Calculated properties

crystal	space group	system	lab value	theory	remark	result
V3MoO6	R3	-1.2% uniaxial strain along [0001]	-	PBE	doubtful	magnetic moment per atom 0.30 μ_B/atom
TiNbC<sub>2</sub>	R-3m	-	-	SevenNet-l3i5 (machine-learned potential)	-	average volume per atom 10.8 Å3/atom
Hf<sub>2</sub>ZrSiO<sub>8</sub>	I-4m2	+0.75% equibiaxial strain in (001)	-	vdW-DF-cx	-	reciprocal of the direction-averaged inverse hole effective mass 3.256 m₀
L11 NiCu	-	-	-	PBE	doubtful: it includes the strain energy of another functional's geometry	E − E(P4/mmm) -35.64 meV per atom
ZnO	P42/mnm	at 4.5 GPa	ZnO (P63mc): highest zone-centre phonon = 552 cm⁻¹ (the silent B1 mode, at 10 K, by inelastic neutron scattering, on a single crystal)	SevenNet-l3i5 (machine-learned potential)	without LO-TO splitting	highest optical phonon frequency at Γ 564 cm⁻¹
La<sub>2</sub>NF<sub>2</sub>Br	P-6m2	-	-	PBEsol	-	average volume per atom 20.7 Å3/atom
HfZrTi<sub>2</sub>O<sub>8</sub>	Pmm2	+2.4% strain applied along the [001] axis	-	HSE06+D3(BJ)-ATM	-	calculated minimum direct band gap 3.804 eV
Zn<sub>4</sub>Sn<sub>2</sub>SiGeO<sub>12</sub>	R3	at p = 5 GPa	-	rigid-ion Morse (force field)	-	average volume per atom 9.8 Å3/atom
NaLiTi2O4	C2/m	+1% biaxial strain in the (001) plane	-	PBEsol	-	DOS near E<sub>F</sub> (about ±0.2 eV) 0.447 states/eV per atom; energy relative to the unstrained structure 1.533 meV per atom; mean in-plane stress σ<sub>∥</sub> (positive = tensile) 2.829 GPa
matlockite-type BaFCl	P4/nmm	-	density = 4.51 g/cm³ (tetragonal, 291 K), a = 4.394 Å (PbFCl type)	r²SCAN	-	crystallographic density D<sub>x</sub> 4.551 g/cm^3; average nearest-neighbor distance ⟨d<sub>NN</sub>⟩ 2.839 Å; lattice constant a 4.400 Å; c lattice constant 7.228 Å; Ba-site bond length averaged over the 4 nearest neighbours 2.649 Å
Mn<sub>3</sub>Ge	Pm-3m	-	ordered moment = 0.87 μB (powder, for Mn, saturation magnetisation per Mn)	LDA (VWN)	-	DOS near E<sub>F</sub> (about ±0.2 eV) 1.228 states/eV per atom; avg. Fermi velocity v<sub>F</sub> 1.769 10⁵ m/s; spin polarization ratio near the Fermi energy 61.25 %; largest atomic spin magnetic moment 1.665 μ_B
ScVAs2	R-3m	+1.6% biaxial strain in the (0001) plane	-	PBEsol	-	average volume per atom 18.0 Å3/atom